DFT results

| Compound | Symmetry | Case | measured | Theory | Remark | Result |
|---|---|---|---|---|---|---|
| Fe | I4/mmm, no. 139 | (001) biaxial strain, ε = +2.4% | unstrained Fe (Im-3m): volume 11.78 Å³/atom (diffraction) | r2SCAN meta-GGA | - | mean atomic volume 11.8 Å³ per atom |
| WSi3O8 | C2, no. 5 | +1% uniaxial strain parallel to [001] | - | DFT (PBEsol) | - | E_strain 0.246 meV atom⁻¹; uniaxial stress (tension positive) 0.746 GPa |
| GaAs | P6_3/mmc, no. 194 | - | GaAs (F-43m): volume 22.59 Å³/atom (diffraction) | DFT (PBEsol) | - | mean atomic volume 19.0 Å³ per atom |
| CoPdNi2 | I4/mmm, no. 139 | - | - | EAM (force field) | - | isotropic shear modulus μ (Hill approximation) 57.06 GPa; E_Hill 153.2 GPa; C11 201.6 GPa; C12 145.4 GPa; C13 139.9 GPa; C33 203.2 GPa |
| SrCaMg4 | P63mc | -4.5% biaxial strain in the (0001) plane, other dimensions held | - | DFT (PBEsol) | - | density of states within about 0.4 eV of the Fermi energy 0.737 states/eV per atom; E_strain 28.47 meV atom⁻¹; average in-plane stress (σ_xx + σ_yy)/2 (tensile > 0) -3.776 GPa |
| KLiSO | P3m1 | - | - | GW (G0W0@PBE) | - | computed lowest direct bandgap 2.739 eV |
| Na2PbO2 | P2_12_12_1, no. 19 | - | - | PBE+D3(BJ) | - | conduction-band effective mass 0.97 m_e |
| CuCr2S4 | C2/m, no. 12 | - | CuCr2S4 (spinel, Fd-3m): band gap 0 eV (metallic, no gap) | DFT (PBE) | not the ground state | computed band gap E_g 0.00 eV |
| WTiO4 | Pmn2_1, no. 31 | (001) biaxial strain, ε = +1% | - | r2SCAN meta-GGA | - | computed band gap E_g 0.00 eV |
| Pb3SnTe4 | P4/mmm | +2.4% biaxial strain in the (001) plane | - | GFN1-xTB (tight binding) | - | E_strain 31.53 meV atom⁻¹; average in-plane stress (σ_xx + σ_yy)/2 (tensile > 0) 6.826 GPa |
| SrPbTi2O6 | P4/mmm, no. 123 | (001) biaxial strain, ε = -2% | - | MACE-MPA-0 (machine-learned potential) | - | E_strain 10.79 meV atom⁻¹; average in-plane stress (σ_xx + σ_yy)/2 (tensile > 0) -7.277 GPa |
| RbAu5 | P6/mmm, no. 191 | shear strain of +3.6% between the [1-100] and [11-20] directions | - | r2SCAN meta-GGA | - | mean distance to the closest neighbouring atom 2.879 Å; minimum first-shell coordination distance d_min of Au 2.784 Å; first-shell Au bond distance (max.) 2.968 Å |
| TaRuCu2 | P4/mmm, no. 123 | - | - | DFT (PBE) | - | enthalpy of formation -0.02 eV per atom |
| HfTiN2 | R3m | - | - | r2SCAN meta-GGA | - | density of states within about 0.2 eV of the Fermi energy 0.353 states/eV per atom; Fermi velocity averaged over the Fermi surface 5.037 10⁵ m/s |
| NiTe | - | 2D sheet, in-plane ε_xx = ε_yy = +3.6% | - | DFT (PBE) | - | mean distance to the closest neighbouring atom 2.483 Å; thickness between the outermost atoms 3.475 Å; minimum first-shell coordination distance d_min of Te 2.483 Å; first-shell Te bond distance (max.) 2.526 Å |
| LiPbN | P4_2/mmc, no. 131 | at 4.5 GPa | - | DFT (PBE) | - | lowest ω_opt(Γ) (< 0 if imaginary) -76.10 cm⁻¹ |
| ordered AlSe0.75S0.25 | P3m1, no. 156 | - | - | r2SCAN+D4 | - | conduction-band effective mass 0.50 m_e |
| LiPd4CuAl2 | R-3m, no. 166 | - | - | DFT (PBE) | doubtful: it includes the strain energy of another functional's geometry | enthalpy of formation -0.70 eV per atom |
| Hf2TiGeO8 | Cm, no. 8 | (001) biaxial strain, ε = -0.5% | - | r2SCAN meta-GGA | - | computed band gap E_g 3.50 eV |
| AlSc4N5 | I4/m | +1.5% uniaxial strain along [001], other dimensions held | - | DFT (PBEsol) | - | E_strain 2.717 meV atom⁻¹; uniaxial stress (tension positive) 5.578 GPa |
| L12 PdAu3 | - | +1.5% uniaxial strain parallel to [001] | - | EAM (force field) | - | mean atomic volume 16.4 Å³ per atom |
| LiMnF5 | C2/c, no. 15 | - | - | PBE+U | - | maximum site-projected spin moment 2.920 μB |
| BaAl4 | I4/mmm, no. 139 | -1.5% uniaxial strain parallel to [001] | - | r2SCAN meta-GGA | - | mean atomic volume 23.4 Å³ per atom |
| FePd6Ag | P4/mmm, no. 123 | - | - | PW91 | - | magnetization M 0.56 μB per atom |